Simulation summary

With SevenNet-0 (machine-learned potential), we obtain for RbCsPtF$_{6}$ [No. 149] a ΔE$_{f}$ of -2.06 eV per atom.
Calculations on Ir$_{6}$Cd$_{3}$AlGa$_{2}$ [No. 65] with DFT-r2SCAN yield a ΔE$_{f}$ of -0.26 eV per atom.
With PET-OMat-S (machine-learned potential), we obtain for Zr$_{2}$N [No. 164] a ΔE$_{f}$ of -1.26 eV per atom.
With RPA@r²SCAN, we obtain for Zr$_{3}$ScAg$_{4}$ [No. 107] a ΔE$_{f}$ of -0.15 eV per atom.
Experimentally, AgInTe2 (I-42d) has a formation enthalpy of -115.1 kJ/mol (powder, 298 K, solid-state EMF at 420-489 K). With DFT-r2SCAN, we obtain for AgInTe$_{2}$ [No. 115] a ΔE$_{f}$ of -0.36 eV per atom.
Calculations on MoTaC2 [P63/mmc] with DFT-PBEsol yield a ΔE$_{f}$ of -0.23 eV per atom.
With PET-OMAD-S (machine-learned potential), we obtain for Sr$_{3}$In$_{4}$ [No. 71] a ΔE$_{f}$ of -0.46 eV per atom.
With DFT (LDA), we obtain for Pt$_{3}$Se$_{4}$Te$_{2}$ [No. 164] (remark: doubtful: it relaxed to a cell whose proportions differ from the given one's by over 8%) a ΔE$_{f}$ of -0.39 eV per atom.